{"formula": "Cd2HgMgSe4", "sg": "I-42m", "xc": "r2SCAN+rVV10", "compression modulus [GPa]": 53}
{"formula": "(0 0 1)-oriented BaKO6PdTa surface", "sg": "Pnnm", "xc": "r2SCAN+rVV10", "E_vac − E_VBM [eV]": 6.0}
{"formula": "B2BeO4", "sg": "R-3", "xc": "HSE", "calculated direct band gap [eV]": 9.66, "density ρ [g/cm3]": 3.18, "ΔE vs. competing phases [meV atom⁻¹]": -24}
{"formula": "Be3Te4Zn", "sg": "I-42m", "xc": "DD-r2SCANH with spin-orbit coupling", "calculated band-gap energy [eV]": 2.8}
{"formula": "IrLa2O6", "sg": "P21/c", "xc": "r²SCAN", "density ρ [g/cm3]": 7.12, "ΔE vs. competing phases [meV atom⁻¹]": -31, "cohesive energy per atom [eV per atom]": 6.03}
{"formula": "Li3TaO4", "sg": "I-43m", "xc": "HSE", "volume per atom [Å3/atom]": 9, "experimental value": "Li3TaO4 (C2/c): volume 9.43 Å³/atom (293 K, diffraction)"}
{"formula": "In2KNaPb3Th", "sg": "Pmm2", "xc": "r²SCAN", "net magnetic moment μ [μB/atom]": 0.0}
{"formula": "(2 0 1)-oriented Cu3Hf2O12Ta2 surface", "sg": "Pn-3", "xc": "r2SCAN+U", "remark": "may be polar", "E_surf [J m-2]": 1.6}
{"formula": "AsCo2LaN", "sg": "Cmcm", "xc": "r²SCAN", "compression modulus [GPa]": 139}
{"formula": "Li2Ag8Pb5Mg5S20", "sg": "I-4", "xc": "r2SCAN+rVV10", "density ρ [g/cm3]": 4.65, "ΔE vs. competing phases [meV atom⁻¹]": 126, "cohesive energy per atom [eV per atom]": 3.49}
{"formula": "I4LiTl", "sg": "I-4", "xc": "G0W0 with spin-orbit coupling", "calculated band-gap energy [eV]": 2.6}
{"formula": "HLaRuSn", "sg": "Pnma", "xc": "r²SCAN", "compression modulus [GPa]": 92}
{"formula": "InK2NaSb2", "sg": "Ibam", "xc": "r²SCAN", "compression modulus [GPa]": 20}
{"formula": "(0 1 0)-oriented IrSn2Sr surface", "sg": "Cmcm", "case": "slab: large", "xc": "RPBE", "DFT-RPBE HCOO adsorption energy [eV]": -2.80}
{"formula": "K3W2Si2N8", "sg": "P-4", "xc": "r²SCAN", "remark": "the magnetic order is undecided", "net magnetic moment μ [μB/atom]": 0.1}
{"formula": "Be2GeP4Sn", "sg": "I-4", "xc": "r²SCAN", "degree of elongation of the equilibrium particle shape": 1.05, "flatness of the equilibrium crystal shape": 1, "percentage of total facet area from the dominant form in the equilibrium morphology [%]": 34, "⟨γ⟩_Wulff [J m-2]": 1.08, "energy of formation of a 5 nm nanocrystal [eV per atom]": -0.148, "sphericity of the Wulff shape": 0.96}
{"formula": "(0 0 1)-oriented Au2Ba2Ge surface", "sg": "Immm", "xc": "r²SCAN", "WF [eV]": 1.6}
{"formula": "(1 1 0)-oriented Al2InP3 surface", "sg": "Cmc21", "case": "against: GaAs", "xc": "HSE06, as a correction to r2SCAN", "HSE06 ionisation potential (IP) [eV]": 5.88, "electron affinity χ calculated with HSE06 [eV]": 3.35}
{"formula": "Bi4Cu3La3", "sg": "I-43d", "xc": "r2SCANh", "volume per atom [Å3/atom]": 26}
{"formula": "CaO6SnTe", "sg": "P-31c", "xc": "r2SCAN+rVV10", "volume per atom [Å3/atom]": 13}
{"formula": "InKSe2", "sg": "I4/mcm", "xc": "r²SCAN", "net magnetic moment μ [μB/atom]": 0.0}
{"formula": "(0 0 1)-oriented Al7As16Ga7PbZn surface", "sg": "C2", "xc": "r²SCAN", "remark": "may be polar", "E_surf [J m-2]": 0.8}
{"formula": "Ir2Si2O7", "sg": "C2/m", "case": "(021) surface", "xc": "r²SCAN", "E_surf [J m-2]": 1.3}
{"formula": "CaLi2Mo6Se8", "sg": "P1", "xc": "r²SCAN", "net magnetic moment μ [μB/atom]": 0.0}